Simulation summary

Calculations on ICl3 (iodine trichloride) (#2) (under 1.5 GPa) with HSE06+D3 yield a volume of 28.5 Å³/atom. When ICl3 (P-1) at ambient pressure is measured, the volume is 30.47 Å³/atom (diffraction).